Simulation summary

At the r²SCAN+U level, Ca2NiMnO6 (calcium nickel manganese oxide) [No. 146] shows a ρ_calc of 4.24 g cm⁻³ and a ΔE vs. competing phases of 87 meV atom⁻¹. According to RPBE, the (0001) surface of MgRh2Sn3 [R3m] has a H adsorption energy (RPBE) of -0.13 eV, a RPBE-calculated adsorption energy E_ads for CO of -1.13 eV and a H adsorption energy minus CO adsorption energy (RPBE) of 1.00 eV. At the PET-MAD corrected by r²SCAN, by classical dynamics level, Cu2ZrGeS4 [Pm] (element: Cu, temperature: 600, vacancies: 0) shows an activation energy for Cu diffusion in the perfect crystal from MD with a DFT-corrected potential of 0.74 eV. At the HSE06 defect energies with mass action level, Nb-doped (10^20.46 cm⁻³) WS2 alloyed with 5% MoS2 and grown at 960 °C with an anion share of 0.85 (remark: an upper limit) shows a log10 of the compensating charge density in cm⁻³ of 12. According to VASP (PBEsol with hybrid band edges), WS2, doped with 10^19 cm⁻³ Nb, grown at 900 °C with anion share 0.6 has a log₁₀ of the free-hole density nh in cm⁻³ of 17.77, an acceptor binding energy of 0.186 eV and a μ − μ_sat of -0.655 eV. According to r²SCAN+rVV10, the (0001) face of HgCd2Br6 (mercury cadmium bromide) [No. 166] has an ionisation energy of 7.21 eV. At the r2SCAN meta-GGA level, KNa3O2 (potassium sodium oxide) [No. 224] shows a volume per atom of 16.1 Å³/atom. According to our DFT code (r²SCAN), a crystal of CdTe grown at anion share 1 and a temperature of 1000 °C, with lithium doping of 10^20.6 per cm³ has a log₁₀ of the free-hole density nh in cm⁻³ of 20.26, an acceptor binding energy of 0.0498 eV, a log10 of the solid solubility limit in atoms/cm³ of 21.40 and a μ − μ_sat of -0.143 eV. At the PBE0 level, Li2Ca2O3 (lithium calcium oxide) [No. 166] shows a computed band gap Eg of 6.68 eV. According to GGA-PBE, the (0001) face of BaAuGe (barium gold germanide) [No. 194] has a surface energy of 0.69 J/m2. According to our DFT code (LDA), phosphorus in the (001) face of germanium at −3 percent strain with the selenium chemical potential set to Δμ = −0.35 eV has a chemical potential at which the surface clears of -0.642 eV, an averaged surface stress of 1.17 N/m, a distance to the nearest phase boundary of 0.29 eV and a segregation energy E_seg of -0.151 eV. At the r2SCAN meta-GGA level, ScZrF7 (scandium zirconium fluoride) [No. 18] shows a ρ_calc of 3.75 g cm⁻³, a ΔE vs. competing phases of 21 meV atom⁻¹ and an E_coh of 5.88 eV/atom. At the DFT code (PBEsol) level, SiC: 4H-SiC with 2 O and 1 H added, structure 467d80 shows an energy relative to the starting structure of 0.91 eV. According to r2SCAN meta-GGA, Ag3TaS4 (silver tantalum sulfide) [No. 215] has a net spin moment of 0.00 Bohr magnetons per atom. According to r2SCAN meta-GGA, K2Pb2O3 (potassium lead oxide) [No. 199] has a volume per atom of 21.5 Å³/atom. As measured, K2Pb2O3 (I213) has a volume of 21.31 Å³/atom (diffraction). At the r2SCAN meta-GGA level, LaPtP (lanthanum platinum phosphide) [No. 194] shows a formation enthalpy of -1.56 eV/atom. According to VASP (PBEsol with hybrid band edges), GaP with 10% InP, doped with 10^18.35 cm⁻³ Be, grown at 1000 °C with anion share 0.45 has a log₁₀ of the free-hole density nh in cm⁻³ of 18.25 and a μ − μ_sat of -0.580 eV. According to r2SCAN meta-GGA, Bi2ThO5 (bismuth thorium oxide) [No. 166] has a ρ_calc of 10.03 g cm⁻³, a ΔE vs. competing phases of 83 meV atom⁻¹ and an E_coh of 5.38 eV/atom. According to GGA-PBE, LaAuGe (lanthanum gold germanide) [No. 186] has a ρ_calc of 9.38 g cm⁻³, an E_coh of 4.56 eV/atom and a DOS(EF) of 0.17 per eV per atom. According to r²SCAN+rVV10, the (101) face of AgAlGeSe4 [No. 82] has a surface energy of 0.59 J/m2. According to r2SCAN meta-GGA, Th2Au intermetallic [No. 140] has a net spin moment of 0.00 Bohr magnetons per atom. At the PET-MAD level, the (10-12) face of ZrBeSi (zirconium beryllium silicide) [No. 194] shows a MLIP transition-state energy for NH3 dissociation on MLIP-relaxed structures of -0.66 eV, a MLIP molecular adsorption energy of NH3 (MLIP-relaxed structures) of -1.34 eV and a co-adsorption energy of neighbouring NH3 fragments from a machine-learning interatomic potential at its own optimised geometries of -2.24 eV. At the GGA-PBE level, ThTc intermetallic [No. 63] shows a net spin moment of 0.00 Bohr magnetons per atom. At the r2SCAN meta-GGA level, Ni2ZrAl intermetallic [No. 194] shows a net spin moment of 0.00 Bohr magnetons per atom. At the r2SCAN meta-GGA level, HfSn(PO4)2 [No. 15] shows a ρ_calc of 4.42 g cm⁻³, a ΔE vs. competing phases of 21 meV atom⁻¹ and an E_coh of 5.89 eV/atom. According to G0W0@r²SCAN, Sr2SeCl2 [No. 164] has a min. Eg^dir (G0W0, r2SCAN start) of 5.72 eV and an offset of the smallest direct gap above the band gap in G0W0 starting from r2SCAN of 0.00 eV. At the HSE06 hybrid DFT level, Cs3SbO4 [No. 59] shows a computed smallest direct band-gap energy Eg,dir of 4.53 eV. According to r2SCAN meta-GGA, Gd2ScC2I [No. 164] (remark: the magnetic order is undecided) has a largest atomic magnetic moment of 6.92 Bohr magnetons, a saturation magnetisation μ_0M_s of 0.00 T and an E(lowest non-FM order) − E(FM) of -0.9 meV per magnetic atom. According to GGA-PBE, the (310) surface of Ca3Ir [Pm-3m] (another cut) (remark: perhaps lowered by a distortion) has a surface energy of 0.39 J/m2. At the r2SCAN meta-GGA level, Ca2AlTaO6 (calcium aluminum tantalum oxide) [No. 148] shows a net spin moment of 0.00 Bohr magnetons per atom. At the r2SCAN meta-GGA level, ScGaO3 (scandium gallium oxide) [No. 185] shows an ionisation energy of a hydrogen-like donor of 36.12 meV, an effective Bohr radius of a hydrogenic donor of 13.3 Å and a static dielectric constant for point-charge screening of 14.8. According to vdW-DF3-opt2, molybdomenite (PbSeO3) has a ρ_calc of 7.00 g cm⁻³ and a ΔE vs. competing phases of -58 meV atom⁻¹. Experiment gives it a density of 7 g/cm³ (monoclinic, 298 K).